According to r²SCAN, Sr₃MgGe₂ (space group Ibam, no. 72) (calculated at 300 K) has a lattice thermal conductivity (a) of 1.6 W/(m K), a lattice thermal conductivity (b) of 1.6 W/(m K) and a lattice thermal conductivity (c) of 1.6 W/(m K).

According to r²SCAN, NaTlS2 (space group R-3m) (at 300 K) has a lattice thermal conductivity of 1.4 W/(m K), an isotopically pure lattice thermal conductivity of 1.4 W/(m K), a lattice thermal conductivity in 100 nm grains of 1.2 W/(m K), a lattice thermal diffusivity of 0.79 mm²/s, an isochoric heat capacity of 1.77 MJ/(m³ K) and a heat capacity weighted anharmonic linewidth percent of frequency of 7.3.

At the r²SCAN level, rhombohedral NdOF (space group R3̄m, no. 166) (calculated at 600 K) shows a lattice thermal conductivity of 3.9 W/(m K), an isotopically pure lattice thermal conductivity of 3.9 W/(m K), a lattice thermal conductivity in 100 nm grains of 3.0 W/(m K), a lattice thermal diffusivity of 1.5 mm²/s, an isochoric heat capacity of 2.65 MJ/(m³ K) and a heat capacity weighted anharmonic linewidth percent of frequency of 4.8.

According to r²SCAN, CoAs₂ (space group P2₁/c, no. 14) (calculated at 300 K) has a lattice thermal conductivity (a) of 27 W/(m K), a lattice thermal conductivity (b) of 31 W/(m K) and a lattice thermal conductivity (c) of 29 W/(m K). As measured, it has a thermal conductivity of 11.7 W/(m K) (polycrystal, 300 K, total thermal conductivity).

According to r2SCAN+rVV10, Ca₃BiN (space group P6₃/mmc, no. 194) (calculated at 300 K) has a lattice thermal conductivity of 5.6 W/(m K), an isotopically pure lattice thermal conductivity of 5.7 W/(m K), a lattice thermal conductivity in 100 nm grains of 4.4 W/(m K), a lattice thermal diffusivity of 3.7 mm²/s, an isochoric heat capacity of 1.51 MJ/(m³ K) and a heat capacity weighted anharmonic linewidth percent of frequency of 1.7.

According to r²SCAN, InGaWO₆ (space group P3̄1c, no. 163) (calculated at 300 K) has a lattice thermal conductivity of 6.5 W/(m K), an isotopically pure lattice thermal conductivity of 6.5 W/(m K), a lattice thermal conductivity in 100 nm grains of 4.1 W/(m K), a lattice thermal diffusivity of 2.4 mm²/s, an isochoric heat capacity of 2.73 MJ/(m³ K) and a heat capacity weighted anharmonic linewidth percent of frequency of 2.8.

At the r²SCAN level, ordered Ba₀.₅Sr₀.₅CuO₂ (space group Amm2, no. 38) (calculated at 600 K) shows a lattice thermal conductivity of 1.9 W/(m K), an isotopically pure lattice thermal conductivity of 1.9 W/(m K), a lattice thermal conductivity in 100 nm grains of 1.6 W/(m K), a lattice thermal diffusivity of 0.72 mm²/s, an isochoric heat capacity of 2.57 MJ/(m³ K) and a heat capacity weighted anharmonic linewidth percent of frequency of 7.8.

At the r²SCAN level, BaMgSn (space group Pnma, no. 62) (calculated at 300 K) shows a lattice thermal conductivity (a) of 2.4 W/(m K), a lattice thermal conductivity (b) of 2.7 W/(m K) and a lattice thermal conductivity (c) of 1.8 W/(m K).

At the r²SCAN level, Ga₄CO₄ (space group Cmc2₁, no. 36) (calculated at 300 K) shows a lattice thermal conductivity (a) of 24 W/(m K), a lattice thermal conductivity (b) of 14 W/(m K) and a lattice thermal conductivity (c) of 18 W/(m K).

At the r²SCAN level, spinel ZnSc₂O₄ (calculated at 300 K) shows a lattice thermal conductivity of 15 W/(m K), an isotopically pure lattice thermal conductivity of 15 W/(m K), a lattice thermal conductivity in 100 nm grains of 7.9 W/(m K), a lattice thermal diffusivity of 5.6 mm²/s, an isochoric heat capacity of 2.70 MJ/(m³ K) and a heat capacity weighted anharmonic linewidth percent of frequency of 1.8.

According to r²SCAN, RbCr₅S₈ (space group C2/m, no. 12) (calculated at 300 K) has a lattice thermal conductivity (a) of 3.6 W/(m K), a lattice thermal conductivity (b) of 11 W/(m K) and a lattice thermal conductivity (c) of 2.9 W/(m K).

At the r²SCAN level, YScCF₂ (space group P3m1, no. 156) (calculated at 300 K) shows a lattice thermal conductivity (a) of 5.6 W/(m K), a lattice thermal conductivity (b) of 5.6 W/(m K) and a lattice thermal conductivity (c) of 3.3 W/(m K).